Simulation summary

Within r2SCAN, trigonal Cs2HfF6 [P-3m1] (in the unit cell of Fr2HfF6) (remark: without LO-TO splitting) is found to have an ω_max(Γ) of 573 cm-1.

trigonal BaSi2 (uniaxially strained by -2.4% along [0001]) was studied in r2SCAN, where its average volume per atom equals 25 Å^3/atom. Measurements on unstrained BaSi2 (P-3m1) find a volume of 25.20 Å³/atom (diffraction).